Computed values

PET-MAD-S 1.6 (machine-learned potential) run on AlB2-type TiB2 [P6/mmm], +1.2% uniaxial strain along [1-100] finished: strain energy = 1.878 meV/atom, σ (uniaxial, tension positive) = 5.924 GPa
PET-MAD-S 1.6 (machine-learned potential) run on MoVC2 [R3m, #160] finished: mean atomic volume = 12.1 Å³ per atom
DFT-PBE run on TiTaNb2 [P4mm, #99] finished: ΔE_f = 0.04 eV atom⁻¹
DFT (LDA) run on B2 CsCl, at p = 4.5 GPa finished: computed band gap = 4.82 eV; vs experiment: CsCl (CsCl type, Pm-3m) at ambient pressure: band gap = 8.3 eV (mostly low-temperature values)
DFT-HSE06 run on rhombohedral YOF, at p = 2.5 GPa finished: computed band gap = 6.77 eV; vs experiment: YOF (R-3m) at ambient pressure: band gap = 7.2 eV (powder)
DFT-PBEsol run on Ir2GeSi [Fm-3m, #225] (remark: doubtful) finished: total magnetic moment per atom = 0.08 μB/atom
DFT-r2SCAN run on rutile OsO2 finished: intrinsic resistivity at 300 K = 19.0 uOhm cm; vs experiment: resistivity = 15 μΩ cm (295 K)
PW91 run on Nb [Im-3m], -3% uniaxial strain along [110] finished: electronic density of states near the Fermi level (within about 0.2 eV) = 1.488 states/eV per atom, mean Fermi velocity ⟨v_F⟩ = 5.627 10⁵ m/s